With HSE12, we obtain for YAlCO (space group R-3m, rhombohedral) a cell volume per atom of 13.2 A^3/atom.
With PBEsol, we obtain for K3InBr4 (space group I4/mmm) (+3.6% biaxial strain in the (001) plane) a cell volume per atom of 37.0 A^3/atom.
With HSE06+D3(BJ), we obtain for 4Hb-TaS$_{2}$ (space group P6$_{3}$/mmc, hexagonal) ((0001) plane strained biaxially by -0.5%) a cell volume per atom of 17.7 A^3/atom. Experiment gives unstrained TaS2 (Fmm2) a volume of 35.06 Å³/atom (diffraction).
With r2SCAN+D3(BJ), we obtain for ScPt2Zn3 (space group P6/mmm) (+0.5% biaxial strain in the (0001) plane) a cell volume per atom of 15.9 A^3/atom.
Calculations on HgIn$_{2}$Te$_{3}$Se (space group Cm, monoclinic) with mBEEF yield a cell volume per atom of 35.3 A^3/atom.
With vdW-DF, we obtain for sulvanite-type Cu$_{3}$VTe$_{4}$ a cell volume per atom of 27.9 A^3/atom.
Calculations on RbAgBr$_{2}$ (space group R-3m, rhombohedral) with r²SCAN yield a cell volume per atom of 31.3 A^3/atom.
With PBEsol, we obtain for TiTe4 (space group P4/mcc) a cell volume per atom of 27.7 A^3/atom.
With r²SCAN, we obtain for chalcopyrite CuInSe2 (space group I-42d) (-0.8% uniaxial strain along [110]) a cell volume per atom of 24.5 A^3/atom. In the lab, unstrained CuInSe2 (I-42d) shows a volume of 24.26 Å³/atom (diffraction).
With r²SCAN, we obtain for Mg$_{2}$PN$_{3}$ (space group Cmc2$_{1}$, orthorhombic) (uniaxial strain ∥ [001]: +1%) a cell volume per atom of 10.8 A^3/atom. Measurements on unstrained Mg2PN3 (Cmc21) find a volume of 10.87 Å³/atom (diffraction).
Calculations on Li$_{2}$SiS$_{3}$ (space group Cmc2$_{1}$, orthorhombic) with r2SCAN+D3(BJ) yield a cell volume per atom of 19.1 A^3/atom.
Calculations on C$_{5}$P$_{4}$ (space group R3c, rhombohedral) (external pressure of 1 GPa) with HSE06+D3(BJ) yield a cell volume per atom of 18.6 A^3/atom.